Relaxed structures from a DFT study of P on Al's site in MgAl2O4 (Fd-3m)

They can include metastable forms and reference structures, such as a clean host or a free molecule. Learned potentials proposed many of the starting structures, and made any amorphous part.

A periodic cell (Al23Mg12O48P, charge +2), relaxed in r2SCAN with forces of up to 0.15 eV/Å left:
84
Lattice="-8.0847 -4.0424 4.0424 -4.0424 4.0424 8.0847 -4.0424 8.0847 -4.0424" pbc="T T T"
Al -4.06 6.086 -2.004
O -5.939 6.168 -1.914
O -10.019 3.922 -0.092
O -4.138 6.146 -0.128
O -5.936 7.972 -0.111
Al -2.019 2.017 0.006
Al -8.089 4.043 0.007
Al -6.061 6.064 0
O -3.925 1.917 0.102
O -6.186 4.156 0.111
O -7.984 5.981 0.127
Mg -7.046 1.003 1.01
Mg -11.099 5.102 1.025
Mg -7.051 9.113 0.994
O -3.923 0.111 1.904
O -10.261 1.862 1.863
O -2.127 1.912 1.909
O -7.99 4.163 1.937
O -6.184 5.958 1.914
Al -10.081 -0.024 2.044
Al -2.024 0.01 2.014
Al -4.04 2.021 2.021
Al -6.056 4.032 2.028
Al -8.063 6.042 2.003
O -8.208 -0.099 2.106
O -5.954 2.131 2.133
O -12.217 3.922 2.105
O -4.158 3.931 2.138
O -9.946 6.223 2.179
O -8.136 8.032 2.3
Mg -5.051 -1.003 3.006
Mg -9.108 2.983 3.016
Mg -5.035 7.057 3.011
O -8.191 -1.89 3.934
O -10.02 -0.1 3.917
O -4.156 2.125 3.94
O -5.963 3.935 3.935
Al -8.083 0 4.042
Al -6.062 2.025 4.036
Al -12.118 4.042 4.035
Al -4.045 4.042 4.047
O -8.136 6.343 3.988
O -9.824 8.031 3.99
P -8.083 8.086 4.04
O -10.188 4.163 4.134
O -11.997 5.981 4.14
Al -10.123 6.041 4.061
O -6.342 8.138 4.095
O -8.029 9.827 4.096
O -6.146 0.099 4.168
O -7.974 1.89 4.151
Mg -11.115 1.003 5.079
Mg -7.052 5.046 5.073
Mg -11.13 9.113 5.073
O -8.03 8.137 5.782
O -12.014 4.156 5.938
O -10.21 5.959 5.94
Al -6.084 0.024 6.041
O -7.957 0.1 5.979
O -6.169 1.898 5.956
O -3.933 4.15 5.965
Al -8.089 2.025 6.063
Al -10.097 4.032 6.068
Al -12.125 6.064 6.063
O -9.992 2.131 6.171
O -8.19 3.935 6.162
O -14.039 6.169 6.186
O -5.955 6.187 6.171
O -12.235 7.972 6.188
Mg -9.12 -1.003 7.074
Mg -5.071 3.038 7.054
Mg -9.114 7.057 7.09
O -8.185 2.126 7.969
O -9.987 3.931 7.967
O -12.252 6.146 7.986
Al -10.104 2.021 8.085
Al -8.078 4.042 8.081
Al -14.128 6.085 8.065
O -10.221 0.111 8.202
O -12.023 1.917 8.2
O -6.161 4.15 8.192
O -10.216 1.912 9.998
Al -10.111 0.011 10.101
Al -12.119 2.017 10.106

A periodic cell (Al23Mg12O48P), relaxed in r2SCAN with forces of up to 0.22 eV/Å left:
84
Lattice="-8.0847 -4.0424 4.0424 -4.0424 4.0424 8.0847 -4.0424 8.0847 -4.0424" pbc="T T T"
Al -4.022 6.068 -1.908
O -5.952 6.184 -1.902
O -10.004 3.923 -0.132
O -5.987 8 -0.11
Al -2.029 2.035 -0.009
Al -8.061 4.057 -0.039
Al -6.079 6.084 0.02
O -4.196 6.239 -0.03
O -3.939 1.904 0.109
O -6.163 4.19 0.096
O -7.995 5.973 0.118
Mg -7.107 1.007 0.995
Mg -11.135 5.028 0.993
Mg -7.067 9.133 1.003
O -7.971 4.094 1.827
O -3.943 0.103 1.903
O -2.143 1.907 1.907
O -10.222 2.017 1.907
O -6.215 5.968 1.931
Al -10.1 0.042 2.027
Al -2.036 0.004 2.013
Al -4.054 2.02 2.009
Al -6.068 4.038 2.002
Al -8.12 5.965 2.023
O -5.958 2.125 2.115
O -12.26 3.923 2.124
O -4.16 3.934 2.117
O -10.045 6.203 2.084
O -8.162 -0.106 2.176
O -8.249 8.028 2.155
Mg -5.07 -1.009 3.015
Mg -5.047 7.082 3.036
Mg -9.074 3.086 3.053
O -8.327 5.77 3.801
O -8.2 -1.928 3.929
O -4.162 2.131 3.925
O -5.956 3.93 3.922
O -9.965 8.03 3.883
P -8.209 8.194 3.922
O -9.955 -0.105 3.964
Al -8.093 0.001 4.035
Al -6.075 2.035 4.022
Al -4.052 4.048 4.026
Al -10.105 5.961 4.007
O -6.177 0.119 4.136
Al -12.167 4.056 4.067
O -12.009 5.974 4.133
O -8.044 9.893 4.084
O -7.976 1.923 4.152
O -10.301 4.092 4.157
O -5.839 8.32 4.234
Mg -11.132 1.008 5.022
Mg -7.086 5.059 5.042
Mg -11.125 9.134 5.062
O -6.183 1.905 5.944
O -3.939 4.15 5.944
O -10.197 5.967 5.912
Al -6.136 -0.007 5.99
O -7.991 0.119 5.952
O -12.031 4.19 5.964
Al -12.107 6.084 6.049
Al -8.106 2.035 6.052
Al -10.126 4.037 6.06
O -12.238 8 6.141
O -10.013 2.125 6.171
O -8.206 3.929 6.172
O -14.03 6.183 6.176
O -5.962 6.192 6.166
O -7.898 8.318 6.278
Mg -5.091 3.068 7.036
Mg -9.113 -1.009 7.058
Mg -9.093 7.082 7.08
O -12.156 6.241 7.931
O -8.202 2.131 7.966
O -10.011 3.933 7.968
Al -10.118 2.019 8.075
Al -8.101 4.048 8.076
Al -14.035 6.067 8.106
O -10.225 0.103 8.185
O -12.019 1.903 8.189
O -6.183 4.151 8.188
O -10.221 1.906 9.985
Al -10.114 0.003 10.093
Al -12.136 2.034 10.1

A periodic cell (Al23Mg12O48P, charge +1, atomic moments summing to 0.8 μB), relaxed in r2SCAN with forces of up to 0.32 eV/Å left:
84
Lattice="-8.0847 -4.0424 4.0424 -4.0424 4.0424 8.0847 -4.0424 8.0847 -4.0424" pbc="T T T"
Al -4.032 6.075 -2.035
O -5.935 6.16 -1.925
O -9.972 3.972 -0.106
O -4.139 6.162 -0.121
O -5.962 7.953 -0.108
Al -2.018 2.013 0.014
Al -8.072 4.043 -0.014
Al -6.051 6.051 -0.016
O -3.931 1.914 0.109
O -6.174 4.141 0.109
O -7.964 5.963 0.102
Mg -7.064 1.013 1.015
Mg -11.119 5.058 1.015
Mg -7.047 9.115 0.998
O -3.931 0.105 1.91
O -10.185 1.88 1.893
O -2.131 1.906 1.916
O -7.97 4.149 1.923
O -6.181 5.943 1.908
Al -2.023 -0.003 2.017
Al -4.038 2.015 2.023
Al -6.051 4.024 2.024
Al -8.082 6.017 1.965
O -8.206 -0.107 2.116
Al -10.086 -0.001 2.098
O -5.949 2.125 2.14
O -12.231 3.931 2.137
O -4.151 3.932 2.136
O -9.949 6.159 2.129
O -8.124 7.973 2.241
Mg -5.056 -1.006 3.023
Mg -9.097 3.026 3.037
Mg -5.023 7.034 2.992
O -8.189 -1.906 3.931
O -4.151 2.128 3.941
O -5.954 3.934 3.937
O -10.229 7.9 3.873
O -9.991 -0.112 3.95
Al -8.08 -0.001 4.046
Al -12.138 4.03 4.042
Al -4.038 4.041 4.045
Al -10.202 6.083 4.036
O -8.117 6.304 3.966
P -7.945 7.988 3.988
O -7.967 1.908 4.146
Al -6.059 2.017 4.052
O -10.202 4.184 4.141
O -6.309 8.125 4.088
O -6.154 0.098 4.186
O -12.072 5.918 4.152
O -7.902 10.1 4.159
Mg -11.137 9.104 5.049
Mg -11.113 1.005 5.063
Mg -7.042 5.032 5.088
O -8.013 0.11 5.925
O -10.228 5.961 5.937
O -6.178 1.896 5.963
O -12.022 4.148 5.954
O -3.932 4.157 5.954
O -7.92 8.17 5.968
Al -6.137 -0.004 6.092
Al -8.099 2.027 6.059
Al -10.106 4.05 6.063
Al -12.14 6.063 6.06
O -10.005 2.145 6.166
O -8.199 3.943 6.164
O -14.042 6.179 6.191
O -5.947 6.188 6.175
O -12.241 7.973 6.178
Mg -9.106 -1.001 7.075
Mg -5.059 3.035 7.07
Mg -9.104 7.063 7.069
O -8.207 2.145 7.965
O -10.001 3.946 7.969
O -12.257 6.155 7.98
Al -10.108 2.033 8.079
Al -8.089 4.046 8.085
Al -14.143 6.153 8.089
O -10.218 0.118 8.196
O -12.022 1.917 8.198
O -6.174 4.154 8.191
O -10.218 1.922 9.99
Al -10.104 0.019 10.099
Al -12.12 2.017 10.11

A periodic cell (Al23Mg12O48P), relaxed in r2SCAN with forces of up to 0.41 eV/Å left:
84
Lattice="-8.0847 -4.0424 4.0424 -4.0424 4.0424 8.0847 -4.0424 8.0847 -4.0424" pbc="T T T"
Al -3.996 6.169 -2.019
Al -6.044 8.107 -2
O -5.904 6.176 -1.934
O -9.887 4.032 -0.121
O -4.118 6.175 -0.108
O -5.962 7.954 -0.093
Al -1.995 2.032 0.024
Al -8.029 4.054 -0.029
O -7.918 5.92 0.034
Al -6.033 6.06 -0.025
O -3.91 1.934 0.116
O -6.131 4.145 0.107
Mg -7.044 1.033 1.027
Mg -11.124 5.013 0.992
Mg -7.063 9.113 1.004
O -3.913 0.131 1.921
O -10.144 1.9 1.946
O -2.113 1.937 1.929
O -7.94 4.183 1.921
O -6.158 5.961 1.899
Al -8.085 6.072 1.905
O -8.233 7.879 1.874
Al -4.018 2.043 2.031
Al -6.037 4.061 2.028
Al -10.11 8.067 2.023
O -8.174 -0.095 2.126
Al -10.039 0.024 2.097
O -5.928 2.156 2.138
O -4.134 3.957 2.14
O -9.964 6.091 2.135
O -12.23 4.014 2.222
Mg -9.064 3.079 3.05
Mg -5.035 7.055 3.019
Mg -5.029 -0.988 3.052
O -10.366 7.859 3.829
O -8.177 -1.904 3.931
O -4.134 2.16 3.935
O -5.931 3.955 3.939
O -9.973 -0.096 3.951
Al -8.061 0.019 4.046
Al -10.235 6.08 4.018
O -8.093 6.33 4.006
O -6.189 0.123 4.129
Al -6.042 2.03 4.055
Al -12.147 4.042 4.08
Al -4.014 4.061 4.051
P -7.943 7.994 4.142
O -7.951 1.951 4.152
O -10.197 4.188 4.172
O -12.105 5.897 4.2
O -6.239 8.149 4.172
O -7.817 10.459 4.292
Mg -11.111 9.107 5.04
Mg -11.086 1.025 5.072
Mg -7.018 5.042 5.093
O -8.002 0.132 5.897
O -10.218 5.972 5.949
O -6.151 1.916 5.967
O -12.005 4.148 5.989
O -3.909 4.177 5.952
O -7.895 8.181 5.962
Al -8.065 2.033 6.065
Al -10.086 4.067 6.076
Al -12.141 6.065 6.08
O -9.98 2.162 6.179
O -8.175 3.961 6.177
O -14.053 6.187 6.216
O -5.927 6.201 6.184
O -12.209 7.959 6.158
Mg -9.046 -0.981 7.086
Mg -5.027 3.047 7.088
Mg -9.083 7.064 7.074
O -8.182 2.165 7.975
O -9.976 3.966 7.981
O -12.232 6.175 7.993
Al -10.083 2.05 8.089
Al -8.063 4.061 8.097
Al -14.135 6.212 8.121
O -10.189 0.134 8.196
O -12 1.935 8.199
O -6.16 4.177 8.205
O -10.19 1.942 9.992
Al -10.073 0.031 10.105
Al -12.098 2.032 10.113

A periodic cell (Al23Mg12O48P), relaxed in r2SCAN with forces of up to 0.23 eV/Å left:
84
Lattice="-8.0847 -4.0424 4.0424 -4.0424 4.0424 8.0847 -4.0424 8.0847 -4.0424" pbc="T T T"
Al -4.02 6.149 -1.944
O -5.933 6.2 -1.909
O -9.993 3.911 -0.107
O -4.164 6.177 -0.087
O -5.943 7.991 -0.113
Al -2.02 2.027 -0.009
Al -8.046 4.053 -0.026
Al -6.073 6.075 0.008
O -3.923 1.915 0.1
O -6.125 4.175 0.09
O -7.964 5.908 0.052
Mg -7.09 0.995 1.004
Mg -11.115 5.047 0.997
Mg -7.071 9.101 1.004
O -7.959 4.127 1.848
O -8.289 7.884 1.787
O -3.927 0.116 1.909
O -2.129 1.925 1.904
O -6.18 5.964 1.913
Al -9.987 0.033 2.019
Al -2.023 0.022 2.024
O -10.232 1.956 1.961
Al -4.042 2.032 2.017
Al -6.06 4.05 2.008
Al -8.096 6.062 2.016
O -5.95 2.137 2.112
O -4.146 3.941 2.126
O -12.237 3.962 2.14
O -10.074 6.187 2.15
O -8.126 -0.118 2.199
Mg -5.053 7.07 3.048
Mg -5.041 -0.991 3.054
Mg -9.057 3.087 3.051
O -8.209 -1.921 3.944
O -10.003 -0.096 3.92
O -4.148 2.139 3.919
O -5.941 3.928 3.927
O -8.291 5.845 3.853
Al -6.066 2.027 4.021
Al -4.035 4.039 4.039
Al -10.086 5.947 4.021
O -9.858 8.059 4.017
Al -8.085 0.006 4.058
O -6.224 0.125 4.097
Al -12.146 4.047 4.074
O -7.98 1.928 4.169
O -10.276 4.077 4.17
O -11.996 5.965 4.161
P -8.165 8.207 4.178
O -8.011 9.967 4.207
Mg -11.108 1.022 5.061
Mg -7.064 5.038 5.054
Mg -11.129 9.136 5.094
O -6.156 1.896 5.949
O -10.192 5.936 5.93
O -8.024 8.238 5.906
Al -6.036 -0.019 5.959
O -7.953 0.114 5.972
O -3.926 4.144 5.965
O -12.018 4.155 5.968
Al -8.071 2.021 6.071
Al -10.108 4.019 6.075
Al -12.104 6.064 6.061
O -12.231 7.967 6.144
Al -14.14 8.071 6.066
O -9.985 2.116 6.195
O -8.186 3.921 6.189
O -14.03 6.158 6.199
O -5.949 6.199 6.161
Mg -9.083 -1.015 7.074
Mg -5.066 3.039 7.06
Mg -9.109 7.046 7.08
O -8.182 2.128 7.983
O -9.99 3.925 7.983
O -12.14 6.238 7.952
Al -10.098 2.009 8.099
Al -8.084 4.042 8.089
Al -14.029 6.065 8.112
O -10.208 0.094 8.201
O -12.002 1.899 8.207
O -6.168 4.154 8.192
O -13.849 4.282 8.322
O -10.198 1.897 10.012
Al -12.106 2.018 10.118

A periodic cell (Al23Mg12O48P, charge +1, atomic moments summing to 0.8 μB), relaxed in r2SCAN:
84
Lattice="-8.0847 -4.0424 4.0424 -4.0424 4.0424 8.0847 -4.0424 8.0847 -4.0424" pbc="T T T"
Al -4.039 6.088 -1.996
O -5.939 6.17 -1.914
O -9.998 3.933 -0.104
O -4.146 6.168 -0.107
O -5.948 7.971 -0.111
Al -2.019 2.019 0.004
Al -8.08 4.043 -0.003
Al -6.062 6.064 0
O -3.928 1.912 0.108
O -6.175 4.156 0.11
O -7.977 5.96 0.107
Mg -7.06 1.007 1.012
Mg -11.115 5.068 1.01
Mg -7.056 9.112 0.993
O -3.927 0.109 1.908
O -10.225 1.898 1.9
O -2.129 1.911 1.911
O -7.979 4.151 1.915
O -6.184 5.957 1.914
Al -10.079 -0.002 2.046
Al -2.022 0.005 2.018
Al -4.04 2.021 2.021
Al -6.059 4.038 2.024
Al -8.084 6.039 1.996
O -8.193 -0.106 2.125
O -5.952 2.131 2.131
O -12.229 3.933 2.127
O -4.154 3.934 2.134
O -9.983 6.187 2.142
O -8.183 7.983 2.154
Mg -5.052 -1.007 3.019
Mg -9.093 3.016 3.032
Mg -5.034 7.058 3.015
O -8.194 -1.904 3.931
O -10 -0.106 3.932
O -4.153 2.13 3.934
O -5.955 3.933 3.934
O -8.186 6.196 3.939
O -9.971 7.983 3.941
Al -8.083 0 4.042
Al -6.061 2.023 4.038
Al -12.128 4.042 4.045
Al -4.041 4.042 4.043
Al -10.129 6.039 4.041
P -8.083 8.085 4.041
O -10.21 4.152 4.146
O -12.018 5.96 4.148
O -6.194 8.187 4.143
O -7.98 9.972 4.144
O -6.166 0.106 4.153
O -7.971 1.904 4.154
Mg -11.113 1.007 5.065
Mg -7.057 5.041 5.068
Mg -11.131 9.112 5.069
O -12.015 4.156 5.95
O -10.211 5.958 5.941
O -7.981 8.187 5.931
Al -6.086 0.002 6.039
O -7.973 0.106 5.959
O -6.169 1.899 5.956
O -3.932 4.152 5.957
Al -8.087 2.023 6.064
Al -10.101 4.038 6.066
Al -12.125 6.064 6.063
O -9.994 2.132 6.173
O -8.191 3.933 6.17
O -14.039 6.17 6.186
O -5.954 6.185 6.17
O -12.235 7.971 6.177
Mg -9.106 -1.007 7.073
Mg -5.067 3.044 7.058
Mg -9.109 7.058 7.091
O -8.191 2.13 7.972
O -9.991 3.934 7.971
O -12.232 6.167 7.979
Al -10.104 2.021 8.085
Al -8.082 4.042 8.084
Al -14.121 6.088 8.085
O -10.216 0.109 8.198
O -12.017 1.912 8.197
O -6.168 4.152 8.193
O -10.214 1.911 9.996
Al -10.107 0.005 10.103
Al -12.121 2.019 10.106

A periodic cell (Al51Mg26O104P, charge +2), relaxed in r2SCAN:
182
Lattice="12.1271 4.0424 0 4.0424 0 12.1271 0 -12.1271 4.0424" pbc="T T T"
Mg 9.11 1.005 1.004
O 1.91 -2.143 1.905
O 10.003 -2.13 1.911
O 4.141 0.132 1.946
O 12.237 0.096 1.905
Al 2.021 -4.05 2.018
Al 8.085 -2.021 2.021
Al 6.07 -0.009 2.022
Al 12.13 2.018 2.016
O 3.931 -4.16 2.132
O 6.168 -1.911 2.129
O 7.974 -0.104 2.128
O 10.222 2.134 2.129
Mg 7.075 -5.053 3.021
Mg 3.032 -1.043 3.029
Mg 11.121 -1.017 3.044
O 6.164 -8.2 3.936
O 3.93 -5.965 3.938
O 12.027 -5.948 3.95
O 2.132 -4.16 3.938
O 10.219 -4.152 3.948
O 7.972 -1.91 3.931
O 6.169 -0.104 3.928
O 12.031 2.136 3.927
Al 8.085 -8.086 4.04
Al 2.024 -6.059 4.038
Al 10.105 -6.064 4.046
Al 4.044 -4.047 4.04
Al 12.124 -4.048 4.049
Al 6.065 -2.026 4.041
Al 8.09 -0.002 4.04
Al 10.116 2.022 4.039
O 1.949 0.133 4.14
O 4.142 -10.181 4.178
O 1.946 -7.986 4.179
O 9.993 -7.971 4.157
O 8.185 -6.173 4.157
O 5.955 -3.942 4.156
O 4.156 -2.14 4.157
O 12.247 -2.148 4.166
O 9.999 0.113 4.154
O 8.193 1.919 4.153
Mg 5.075 -7.055 5.039
Mg 1.032 -11.096 5.073
Mg 9.081 -3.036 5.059
Mg 5.074 0.996 5.071
Mg 13.137 1.008 5.052
O 5.939 -10.207 5.964
Al 4.067 -10.129 6.042
Al 2 -8.062 6.044
O 8.186 -7.972 5.96
O 1.921 -6.19 5.967
O 9.988 -6.176 5.959
O 4.155 -3.942 5.961
O 12.261 -3.943 5.991
O 5.953 -2.133 5.957
O 8.191 0.115 5.951
O 9.999 1.918 5.951
Al 10.112 -8.086 6.06
Al 8.088 -6.066 6.057
Al 6.06 -4.035 6.058
Al 4.043 -2.021 6.064
Al 12.116 -2.016 6.069
Al 2.024 -0.008 6.069
Al 10.107 0 6.063
Al 8.096 2.015 6.058
O 2.183 -9.945 6.225
O 12.033 -8.185 6.174
O 6.162 -5.963 6.191
O 7.963 -4.162 6.194
O 2.132 -1.91 6.17
O 10.214 -1.918 6.175
O 3.93 -0.1 6.166
O 12.022 -0.116 6.175
O 3.99 -8.137 6.351
Mg 7.089 -9.118 7.053
Mg 11.092 -5.052 7.075
Mg 3.01 -5.039 7.056
Mg 7.076 -1.009 7.074
O 3.991 -9.82 8.032
O 10.228 -8.19 7.97
O 2.307 -8.137 8.033
O 7.949 -5.987 7.987
O 6.135 -4.175 7.987
O 3.929 -1.902 7.97
O 12.019 -1.92 7.974
O 10.213 -0.114 7.972
Al 2.001 -10.128 8.107
P 4.042 -8.085 8.084
Al 12.132 -8.088 8.075
O 5.777 -8.032 8.136
O 4.094 -6.35 8.138
Al 6.084 -6.041 8.062
Al 8.079 -4.039 8.095
Al 10.096 -2.022 8.087
Al 4.041 0.005 8.087
Al 12.122 0.002 8.087
Al 14.147 2.027 8.086
O 12.262 -6.14 8.183
O 9.983 -3.938 8.199
O 8.181 -2.135 8.199
O 5.953 0.118 8.189
O 14.044 0.104 8.199
O 12.24 1.91 8.195
Mg 9.12 -7.075 9.093
Mg 5.053 -2.999 9.098
Mg 13.123 -3.009 9.117
Mg 9.091 1.017 9.083
O 4.095 -8.033 9.819
O 5.902 -6.225 9.945
O 12.249 -7.966 9.976
O 14.05 -6.164 9.979
O 8.179 -3.942 9.995
O 9.991 -2.134 9.997
O 4.154 0.118 9.995
O 12.238 0.104 9.998
O 14.044 1.911 9.998
Al 6.085 -8.109 10.126
Al 12.124 -6.061 10.112
Al 4.018 -6.04 10.127
Al 10.1 -4.041 10.108
Al 8.083 -2.017 10.111
Al 6.064 0.007 10.109
Al 14.142 0.01 10.105
Al 12.127 2.021 10.106
O 6.165 -9.981 10.202
O 7.951 -8.185 10.177
O 10.223 -5.951 10.21
O 3.944 -4.175 10.181
O 12.025 -4.155 10.209
O 6.175 -1.899 10.222
O 14.274 -1.92 10.206
O 7.975 -0.096 10.222
O 10.21 2.13 10.215
Mg 3.01 -9.114 11.13
Mg 11.131 -9.092 11.11
Mg 7.053 -5.073 11.096
Mg 11.103 -1.005 11.122
Mg 15.161 3.041 11.12
O 7.966 -9.979 12.003
O 6.14 -8.184 11.99
O 14.257 -8.185 12.012
O 3.943 -5.989 11.992
O 12.026 -5.954 12.012
O 10.219 -4.156 12.012
O 7.974 -1.905 12.025
O 6.178 -0.096 12.029
O 14.276 -0.12 12.007
O 12.014 2.128 12.023
Al 6.062 -10.111 12.13
Al 8.088 -8.079 12.12
Al 10.107 -6.064 12.123
Al 4.049 -4.043 12.127
Al 12.127 -4.042 12.129
Al 6.064 -2.021 12.127
Al 14.143 -2.022 12.136
Al 8.079 0 12.127
Al 10.112 2.022 12.118
O 4.155 -10.205 12.231
O 9.993 -7.975 12.22
O 8.184 -6.179 12.219
O 5.949 -3.946 12.225
O 14.048 -3.927 12.233
O 4.154 -2.138 12.229
O 12.24 -2.128 12.231
O 9.978 0.12 12.247
Mg 13.137 -7.074 13.147
Mg 9.094 -3.041 13.135
Mg 5.051 -7.076 13.16
O 5.952 -10.208 14.032
O 8.189 -7.974 14.023
O 9.992 -6.178 14.031
O 12.242 -3.93 14.035
Al 10.105 -8.087 14.138
Al 8.086 -6.065 14.14
Al 4.042 -10.105 14.156
Al 14.15 -4.041 14.158
O 3.938 -8.195 14.274
O 12.012 -8.197 14.261
O 6.176 -5.961 14.264
O 14.262 -5.95 14.264
Mg 7.076 -9.095 15.137

A periodic cell (Al51Mg26O104P), relaxed in r2SCAN with forces of up to 0.12 eV/Å left:
182
Lattice="12.1271 4.0424 0 4.0424 0 12.1271 0 -12.1271 4.0424" pbc="T T T"
Mg 9.085 1.023 1.019
O 4.161 0.032 1.832
O 1.92 -2.109 1.922
O 9.986 -2.121 1.922
O 12.24 0.144 1.929
Al 2.025 -4.023 2.025
Al 8.082 -2.016 2.026
Al 6.066 -0.008 2.016
Al 12.13 2.04 2.032
O 3.937 -4.141 2.135
O 6.179 -1.914 2.132
O 7.971 -0.105 2.133
O 10.21 2.139 2.131
Mg 7.08 -5.039 3.034
Mg 11.117 -0.996 3.023
Mg 3.05 -0.981 3.052
O 6.173 -8.187 3.95
O 3.93 -5.947 3.938
O 12.014 -5.943 3.918
O 2.132 -4.142 3.938
O 10.209 -4.145 3.921
O 7.973 -1.909 3.934
O 6.179 -0.115 3.933
O 11.991 2.129 3.939
Al 8.09 -8.079 4.048
Al 10.107 -6.059 4.028
Al 2.015 -6.049 4.022
Al 4.045 -4.032 4.043
Al 12.107 -4.032 4.012
Al 6.065 -2.018 4.048
Al 8.083 0.002 4.048
Al 10.094 2.019 4.042
Al 6.06 -10.096 4.055
O 1.901 -7.967 4.121
O 10 -7.967 4.147
O 12.232 -2.123 4.141
O 4.143 -10.205 4.165
O 8.198 -6.164 4.15
O 5.953 -3.932 4.159
O 4.154 -2.128 4.162
O 1.827 0.029 4.166
O 9.995 0.108 4.153
O 8.198 1.904 4.158
Mg 0.989 -11.128 5.026
Mg 5.077 -7.041 5.048
Mg 9.104 -3.014 5.045
Mg 13.134 1.028 5.047
Mg 5.049 1.014 5.055
O 8.203 -7.96 5.947
O 1.9 -6.18 5.934
O 10.008 -6.166 5.935
O 12.212 -3.923 5.936
O 5.928 -10.211 5.973
Al 1.95 -8.093 5.988
O 4.156 -3.935 5.959
O 5.954 -2.129 5.961
O 8.197 0.115 5.958
O 9.999 1.911 5.957
Al 4.014 -10.216 6.063
O 2.087 -9.966 6.13
Al 10.103 -8.081 6.06
Al 8.108 -6.045 6.059
Al 6.071 -4.037 6.068
Al 4.045 -2.018 6.073
Al 12.119 -2.005 6.053
Al 10.107 0.01 6.061
Al 14.138 4.031 6.071
O 12.007 -8.186 6.177
O 3.887 -8.137 6.207
O 6.193 -5.95 6.193
O 7.98 -4.126 6.159
O 2.129 -1.92 6.189
O 10.222 -1.899 6.172
O 3.927 -0.116 6.185
O 12.026 -0.101 6.171
Mg 2.995 -5.028 7.039
Mg 7.089 -9.089 7.082
Mg 11.111 -5.055 7.073
Mg 7.074 -1 7.073
O 3.804 -10.406 7.848
O 2.169 -8.136 7.93
O 10.201 -8.189 7.977
P 3.92 -7.979 7.963
O 8.068 -5.875 7.961
O 6.176 -4.156 7.972
O 3.931 -1.915 7.984
O 12.034 -1.902 7.968
O 10.228 -0.104 7.974
Al 2.02 -10.22 8.058
Al 12.09 -8.095 8.1
O 4.081 -6.29 8.125
Al 6.192 -6.058 8.115
Al 8.112 -4.008 8.071
Al 10.12 -2.007 8.085
Al 4.045 0 8.088
Al 12.132 0.011 8.084
Al 14.149 2.025 8.095
O 12.251 -6.163 8.187
O 10.023 -3.904 8.188
O 8.204 -2.114 8.187
O 5.955 0.113 8.193
O 14.043 0.109 8.202
O 12.237 1.916 8.201
O 6.297 -7.853 8.289
Mg 9.074 -7.078 9.101
Mg 5.061 -3.034 9.1
Mg 13.136 -2.999 9.119
Mg 9.111 1.009 9.102
O 12.22 -7.962 10.015
O 14.054 -6.172 9.971
O 5.951 -6.073 9.993
O 8.209 -3.919 9.986
O 10.011 -2.118 9.992
O 4.15 0.108 9.998
O 12.242 0.112 9.995
O 14.036 1.914 10.001
Al 8.085 -10.093 10.118
Al 6.082 -8.055 10.125
Al 12.133 -6.057 10.103
Al 10.114 -4.033 10.1
Al 8.093 -2.018 10.096
Al 6.061 0 10.098
Al 14.153 0.006 10.115
Al 12.126 2.026 10.114
O 6.174 -9.98 10.219
Al 4.073 -6.057 10.231
O 10.221 -5.944 10.21
O 3.932 -4.154 10.216
O 12.03 -4.145 10.21
O 6.18 -1.909 10.212
O 14.278 -1.906 10.235
O 7.98 -0.108 10.209
O 10.216 2.14 10.227
O 8.024 -8.191 10.28
O 4.243 -7.854 10.334
Mg 3.037 -9.091 11.13
Mg 11.107 -9.092 11.127
Mg 7.098 -5.016 11.137
Mg 11.124 -1.002 11.118
Mg 15.156 3.035 11.115
O 7.987 -10.014 12.032
O 14.255 -8.194 12.02
O 12.026 -5.941 12.013
O 10.223 -4.141 12.011
O 7.983 -1.921 11.993
O 6.179 -0.108 12.005
O 14.246 -0.082 12.021
O 12.013 2.14 12.026
Al 6.072 -10.095 12.129
O 6.234 -8.192 12.067
Al 10.115 -6.054 12.128
O 3.923 -5.874 12.106
Al 4.035 -4.005 12.149
Al 12.131 -4.032 12.128
Al 6.072 -2.009 12.132
Al 14.147 -2 12.15
Al 8.099 -0.012 12.097
O 4.154 -10.224 12.242
Al 8.107 -8.088 12.151
O 8.211 -6.157 12.249
O 5.955 -3.909 12.248
O 14.033 -3.916 12.242
O 4.156 -2.112 12.242
O 12.239 -2.12 12.239
O 10.013 0.126 12.226
O 10.014 -7.964 12.261
Mg 5.055 -7.078 13.116
Mg 13.132 -7.072 13.135
Mg 9.099 -3.024 13.136
O 5.952 -10.219 14.041
O 10.006 -6.16 14.047
O 12.236 -3.925 14.037
Al 4.04 -10.107 14.139
O 8.214 -7.964 14.058
Al 14.144 -4.037 14.14
O 3.929 -8.19 14.243
Al 10.116 -8.073 14.162
Al 8.091 -6.053 14.15
O 14.254 -5.949 14.248
O 12.023 -8.189 14.269
O 6.174 -5.941 14.251
Mg 7.077 -9.096 15.144
